DFT results

AgCuHgGeTe4 in P1 was studied in PET-OMat-S (machine-learned potential), where its cell volume per atom equals 31.5 Å³/atom. In the lab, unstrained AgGaS2 (I-42d) shows a volume of 21.15 Å³/atom (diffraction). Within LDA, silver gallium sulfide in P3m1 (-1.5% uniaxial strain along [11-20]) is found to have a cell volume per atom of 17.7 Å³/atom.